First-principles data

[DFT (r2SCAN)] ScP2O6F in I-42d (remark: without LO-TO splitting): highest optical phonon frequency at Γ = 1335 cm⁻¹
[DFT (r2SCAN)] CaMg2Sb2 in P-3m1 (remark: without LO-TO splitting): highest optical phonon frequency at Γ = 250 cm⁻¹
[r²SCAN+rVV10] BeBrCl in C2/m (remark: without LO-TO splitting): highest optical phonon frequency at Γ = 648 cm⁻¹
[hybrid DFT (HSE06)] BiGaO3 in Cmcm (remark: without LO-TO splitting): highest optical phonon frequency at Γ = 692 cm⁻¹
[hybrid DFT (HSE06)] Cs2Cd(SeO3)2 in R-3m (remark: without LO-TO splitting): highest optical phonon frequency at Γ = 830 cm⁻¹
[DFT (r2SCAN)] K2Be2TeS4 in C2/m (remark: without LO-TO splitting): highest optical phonon frequency at Γ = 601 cm⁻¹
[DFT (r2SCAN)] SrLa2Ga2O7 in I4/mmm (remark: without LO-TO splitting): highest optical phonon frequency at Γ = 714 cm⁻¹
[r²SCAN+rVV10] RuAsP in P21/c (remark: without LO-TO splitting): highest optical phonon frequency at Γ = 448 cm⁻¹
[DFT (r2SCAN)] K3V3O6(AsO4)2 in P31m (remark: without LO-TO splitting): highest optical phonon frequency at Γ = 1028 cm⁻¹
[r²SCAN+rVV10] bismuth sulphide (Bi2S3) in Pnma (remark: without LO-TO splitting): highest optical phonon frequency at Γ = 313 cm⁻¹
[hybrid DFT (HSE06)] Na2BaMg(PO4)2 in P-3m1 (remark: without LO-TO splitting): highest optical phonon frequency at Γ = 1141 cm⁻¹
[DFT (r2SCAN)] LiSbS2 in R-3 (remark: without LO-TO splitting): highest optical phonon frequency at Γ = 359 cm⁻¹
[DFT (r2SCAN)] zinc blende gallium monophosphide in F-43m (remark: without LO-TO splitting): highest optical phonon frequency at Γ = 360 cm⁻¹; vs experiment: highest zone-centre phonon 367.3 cm⁻¹ (zinc blende, 300 K, Raman scattering)
[DFT (r2SCAN)] CuTaCl6 in R-3 (remark: without LO-TO splitting): highest optical phonon frequency at Γ = 374 cm⁻¹
[DFT (r2SCAN)] Ba2MgF6 in Fm-3m (remark: without LO-TO splitting): highest optical phonon frequency at Γ = 520 cm⁻¹
[DFT (r2SCAN)] monoclinic rubidium tantalate (remark: without LO-TO splitting): highest optical phonon frequency at Γ = 876 cm⁻¹
[r²SCAN+rVV10] thallous selenite (Tl2SeO3) in P-3 (remark: without LO-TO splitting): highest optical phonon frequency at Γ = 784 cm⁻¹
[r²SCAN+rVV10] Na5PS4Cl2 in Amm2 (remark: without LO-TO splitting): highest optical phonon frequency at Γ = 545 cm⁻¹
[hybrid DFT (HSE06)] AuSiP in P63mc (remark: without LO-TO splitting): highest optical phonon frequency at Γ = 561 cm⁻¹
[DFT (r2SCAN)] LiCu2TaTe4 in P-42m (remark: without LO-TO splitting): highest optical phonon frequency at Γ = 353 cm⁻¹
[DFT (r2SCAN)] NaBi2O2Cl3 in I4/mmm (remark: without LO-TO splitting): highest optical phonon frequency at Γ = 512 cm⁻¹
[r²SCAN+rVV10] Na2NbWO5N in Pc (remark: without LO-TO splitting): highest optical phonon frequency at Γ = 1083 cm⁻¹
[DFT (r2SCAN)] Sr5Ta4O15 in P-3c1 (remark: without LO-TO splitting): highest optical phonon frequency at Γ = 876 cm⁻¹
[hybrid DFT (HSE06)] LiTl2YF6 in Fm-3m (remark: without LO-TO splitting): highest optical phonon frequency at Γ = 469 cm⁻¹